Computed values

Sc2InGaN4 (space group R3m) (+2.4% uniaxial strain along [0001], other dimensions held) was studied in AM05, where its computed band gap equals 0.8 eV.
GaAl$_{2}$N$_{3}$ (space group I4/mmm) ((001) plane strained biaxially by -2.4%) was studied in ωB97X, where its computed band gap equals 8.9 eV. When GaAl2N3 (alloy, P63mc) is measured, the band gap is 4.87 eV (film, optical transmittance and reflectance).